{"formula": "tetragonal Sr2HfS4 (strontium hafnium sulfide)", "sg": "#139", "xc": "r²SCAN+rVV10", "hole effective mass (harmonic mean over directions) [m_0]": 0.786, "optical transition energy (median) [eV]": 5.261}
{"formula": "MnFeNi", "sg": "Imm2", "xc": "PBEsol", "remark": "doubtful", "N(E) within ~0.2 eV of EF [states/eV per atom]": 1.021, "mean Fermi speed [10⁵ m/s]": 2.876, "G_VRH [GPa]": 129.4, "VRH-averaged elastic modulus E [GPa]": 316.6, "maximum local spin moment [Bohr magnetons]": 1.861, "Poisson's ratio (Voigt–Reuss–Hill average)": 0.223, "expt.": "MnFeNi (alloy, Fm-3m): shear modulus = 76.1 GPa (293 K)"}
{"formula": "monoclinic TaNbAs4 (tantalum niobium arsenide)", "sg": "#8", "case": "under uniaxial strain of -3% in the [001] direction", "xc": "WC", "strain energy per atom [meV/atom]": 12.95, "uniaxial stress σ (positive in tension) [GPa]": -7.237}
{"formula": "RhNi4Al5", "sg": "P4/mmm", "xc": "PET-OMat-S (machine-learned potential)", "average volume per atom [Å³ per atom]": 12}
{"formula": "orthorhombic Co-Au compound CoAu5", "sg": "#65", "xc": "PET-OMat-S (machine-learned potential)", "remark": "not the ground state; doubtful: it relaxed to a cell whose proportions differ from the given one's by over 8%", "G_VRH [GPa]": 18.52, "VRH-averaged elastic modulus E [GPa]": 53.09, "Poisson's ratio (Voigt–Reuss–Hill average)": 0.434, "speed of sound (longitudinal, polycrystalline) [km s⁻¹]": 3.049, "vt (polycrystal) [km s⁻¹]": 1.044, "elastic-constant Debye temperature TD [K]": 137.5}
{"formula": "triclinic K4NiSb2S8", "sg": "#2", "xc": "PBEsol", "bulk modulus B [GPa]": 13}
{"formula": "tetragonal Li2HgI4 (lithium mercury iodide)", "sg": "#111", "xc": "HSE06@PBE", "theoretical energy gap [eV]": 2.5}
{"formula": "rhombohedral NaLuPo2", "sg": "#166", "case": "under uniaxial strain of +0.8% in the [11-20] direction", "xc": "r2SCAN", "static dielectric constant": 16}
{"formula": "A15 Nb3Ir", "case": "+1% (001) biaxial strain", "xc": "HSE06", "remark": "without LO-TO splitting", "top zone-centre optical mode [cm⁻¹]": 329}
{"formula": "rhombohedral Bi3SbSe2Te4", "sg": "#160", "case": "under uniaxial strain of +1.5% in the [1-100] direction", "xc": "PET-OMat-S+D3(BJ) (machine-learned potential)", "average volume per atom [Å³ per atom]": 32}
{"formula": "rhombohedral MgZn3STe3", "sg": "#160", "xc": "mTASK", "hole effective mass (harmonic mean over directions) [m_0]": 0.364}
{"formula": "cubic Mg-Sr compound Mg3Sr", "sg": "#225", "xc": "PBEsol", "theoretical energy gap [eV]": 0.0}
{"formula": "tetragonal sodium fluoride", "sg": "#139", "xc": "LDA", "average volume per atom [Å³ per atom]": 16, "expt.": "NaF (Fm-3m): volume = 12.44 Å³/atom (303 K, diffraction)"}
{"formula": "tetragonal CdSb2 (cadmium antimonide)", "sg": "#96", "xc": "r²SCAN+D3(BJ)", "theoretical lowest direct band-gap energy E_dir [eV]": 0.906}
{"formula": "Rb2ZnSiTe4", "sg": "I-42m", "xc": "r2SCAN", "average volume per atom [Å³ per atom]": 34}
{"formula": "orthorhombic CaCuC2 (calcium copper carbide)", "sg": "#38", "xc": "MACE-MPA-0 (machine-learned potential)", "average volume per atom [Å³ per atom]": 13}
{"formula": "CsCl-type LiPd", "sg": "Pm-3m", "case": "+2% biaxial strain in the (111) plane", "xc": "HSE06", "remark": "without LO-TO splitting", "top zone-centre optical mode [cm⁻¹]": 377}
{"formula": "herzenbergite (tin monosulfide)", "case": "-0.75% (001) biaxial strain", "xc": "HSE06", "theoretical energy gap [eV]": 1.3, "expt.": "unstrained SnS (herzenbergite, Pnma): band gap = 1.1 eV (indirect)"}
{"formula": "GaNbO4", "sg": "C2/m", "xc": "r²SCAN+rVV10", "theoretical energy gap [eV]": 4.0}
{"formula": "RbNa2AgSO", "sg": "Pmn21", "xc": "SevenNet-l3i5 (machine-learned potential)", "remark": "doubtful: the cell and its end members may not have kept one structure", "enthalpy of mixing ΔH_mix from the Pnnm end members RbNa2AgO2 and RbNa2AgS2 [meV/atom]": 33.57}
{"formula": "rhombohedral BiAlO3", "sg": "R3c", "xc": "PBEsol", "remark": "without LO-TO splitting", "top zone-centre optical mode [cm⁻¹]": 720}
{"formula": "cubic Ca2ScRuO6 (calcium scandium ruthenium oxide)", "sg": "#225", "xc": "rSCAN", "remark": "not the ground state", "total magnetic moment per atom [μB/atom]": 0.3}
{"formula": "tetragonal Ti-Fe compound Ti4Fe", "sg": "#87", "xc": "PBEsol", "average volume per atom [Å³ per atom]": 15}
{"formula": "LuSc3N4", "sg": "P-6m2", "xc": "MS-B86bl", "CBM effective mass [m_0]": 0.37}